Simulation summary

* 1:2 ordered perovskite Ba3CaTa2O9: HSE06 calculated band gap 4.9 eV
* RbTlS4 (space group P1): an optimally tuned hybrid with spin-orbit coupling calculated band gap 2.8 eV
* orthorhombic Tl2CdTe2 (space group Ibam, #72): HSE06 calculated band gap 1.4 eV
* monoclinic Li2SnSe3 (space group Cc, #9): HSE06 calculated band gap 2.2 eV
* trigonal Zn2AlAsS2 (space group P3m1, #156): HSE06 calculated band gap 2.2 eV
* RbRh2Sb2 (space group I4/mmm): r²SCAN+rVV10 calculated band gap 0.0 eV
* Ti2V4O9 (space group P-3c1): r²SCAN+U+rVV10 calculated band gap 1.0 eV
* rhombohedral Sr4MoO6 (space group R-3c, #167): r²SCAN+rVV10 calculated band gap 0.5 eV
* B1 LaP: r²SCAN calculated band gap 0.1 eV
* tetragonal Sr2Cu2MgO2S2 (space group I4/mmm, #139): HSE06 calculated band gap 2.8 eV
* Li7TaO6 (space group P1): HSE06 calculated band gap 6.2 eV
* RbZnScTe3 (space group Cmcm): HSE06 calculated band gap 1.7 eV
* BaEr2Te4 (space group Pnma): DD-r²SCANH (remark: 4f levels left out) calculated band gap 1.6 eV
* SrMg8Ga4 (space group I4/mmm): r²SCAN calculated band gap 0.0 eV
* monoclinic Ga2Te3 (space group Cc, #9): DD-r²SCANH with spin-orbit coupling calculated band gap 1.2 eV; vs observed: Ga2Te3 (sphalerite, F-43m): band gap 1.35 eV (298 K)
* rhombohedral GeSb2Se4 (space group R-3m, #166): HSE06 calculated band gap 0.2 eV
* monoclinic MgHg2Se3 (space group Cc, #9): HSE06 calculated band gap 1.1 eV
* orthorhombic Li3GaSiO5 (space group Pna2_1, #33): r²SCAN calculated band gap 4.5 eV
* monoclinic ordered CuBSe1.5S0.5 (space group C2, #5): DD-RSH-CAM with spin-orbit coupling calculated band gap 2.6 eV
* defect chalcopyrite CdGa2Se4 (space group I-4): an optimally tuned hybrid with spin-orbit coupling calculated band gap 2.7 eV; vs observed: band gap 2.43 eV (single crystal, photoelectric measurements)
* tetragonal TbSe2 (space group P4/nmm, #129): r²SCAN (remark: 4f levels left out) calculated band gap 0.0 eV
* trigonal LaSc3(BO3)4: r²SCAN calculated band gap 4.9 eV
* triclinic CoIn24Si11S36 (space group P1, #1): HSE06 calculated band gap 1.1 eV
* hexagonal Al4SiC4: HSE06 calculated band gap 1.9 eV; vs observed: band gap 2.4 eV (hexagonal, single crystal, UV-Vis-NIR transmittance)